Calculated properties

Nb (Im-3m) | MS2 | lattice constant a 3.290 Å; vs measured: a = 3.3 Å (bcc, 273 K)
LaCu2 (P6/mmm) | PBE0 | formation energy -0.21 eV per atom
1T-CrTe2 (P-3m1) | r2SCAN | transverse speed of sound 1.42 km/s | Debye temperature 151 K
monoclinic Ga2O3 | B3LYP | computed band gap 4.24 eV; vs measured: band gap = 4.9 eV (direct)
wurtzite-derived ZnSiN2 | r²SCAN+D4 | lattice constant a 5.220 Å | lattice constant b 6.235 Å | lattice constant c 5.008 Å; vs measured: a = 5.246, b = 6.28, c = 5.022 Å (powder XRD, on the paper's own axes)
hauerite (MnS2) (Pa-3) | LAK | isotropic shear modulus 37.2 GPa | isotropic Young's modulus 94.0 GPa | isotropic Poisson's ratio 0.264 | elastic constant C11 116 GPa | elastic constant C12 41.8 GPa | elastic constant C13 41.8 GPa
Ba2GaSe4 (P2_1/c) | B3LYP | formation energy -1.67 eV per atom
sinoite (Si2ON2) | optB86b-vdW | lattice constant a 8.927 Å | lattice constant b 5.503 Å | lattice constant c 4.871 Å; vs measured: a = 8.843, b = 5.473, c = 4.835 Å (on the paper's own axes)